First-principles data

Compound & Symmetry & Functional & Result & experiment \\
\hline
HfZrCN & No. 156 & PBEsol & density of states within about 0.2 eV of the Fermi level 0.317 states/eV per atom; mean Fermi velocity 5.106 10⁵ m/s; shear modulus (Hill average) 157.2 GPa; Young's modulus (Hill average) 389.8 GPa; elastic constant C11 480.3 GPa; elastic constant C12 152.3 GPa & - \\
Rh & Fm-3m & PBEsol & density of states within about 0.4 eV of the Fermi level 1.349 states/eV per atom; shear modulus (Hill average) 180.1 GPa; Young's modulus (Hill average) 449.5 GPa; elastic constant C11 477.8 GPa; elastic constant C12 206.9 GPa; highest zone-centre vibration of the computed cell 240.1 cm⁻¹ & shear modulus = 147 GPa (fcc, 298 K, annealed), Young's modulus = 370 GPa, C11 = 412.6 GPa (single crystal, 300 K), C12 = 194 GPa (single crystal) \\